First-principles data

USbSe(100) (space group P4/nmm, No. 129) (4.1 Å thick film) was studied in DFT-r2SCAN (remark: doubtful: differences from other cells or methods may come from unequal k-meshes, smearings or other settings), where its largest single-site spin moment (m_max) equals 2.592 μB. A (100) thin film of CaMn2NP (around 7 Å in thickness, indices relative to the ordered structure's axes, outermost Mn exchanged for Fe) was studied in HSE12s, where its largest single-site spin moment (m_max) equals 3.204 μB. NaLi3Mn2Br4Cl4 (space group Pm, No. 6) was studied in HLE16, where its largest single-site spin moment (m_max) equals 4.652 μB. ScIn2CrS6 (space group R3, No. 146) was studied in DFT-r2SCAN, where its largest single-site spin moment (m_max) equals 2.864 μB. Within DFT (LDA), K3TiCl6 (space group R-3, No. 148) is found to have a largest single-site spin moment (m_max) of 0.767 μB. BaCu3O4 (space group Cmmm, No. 65) was studied in EV93 (remark: doubtful: the moment doesn't fit the electron count, so bands are partly filled on this k-mesh), where its largest single-site spin moment (m_max) equals 0.435 μB. The (11-20) facet of Gadox (Gd2O2S) (5.7 Å thick film) was studied in HSE03, where its largest single-site spin moment (m_max) equals 6.934 μB. Within AK13, Ba4CoTaO8 (space group Cmmm, No. 65) is found to have a largest single-site spin moment (m_max) of 2.997 μB. InCrO3(001) (space group Pnma, No. 62) (5.2 Å thick film) was studied in DFT-PBEsol (remark: not the ground state), where its largest single-site spin moment (m_max) equals 2.291 μB. Ac2FeN3 (space group Immm) was studied in MS-B86bl, where its largest single-site spin moment (m_max) equals 2.433 μB. The (110) surface of MnGa2O4 (space group C2/m) (8.6 Å film) was studied in r2SCAN+rVV10 (remark: not the ground state), where its largest single-site spin moment (m_max) equals 4.311 μB. Within mBJ, ilmenite NiTiO3 (space group R-3, No. 148) (remark: not the ground state) is found to have a largest single-site spin moment (m_max) of 1.779 μB. Experiment gives it an ordered moment of 2.25 μB (for Ni).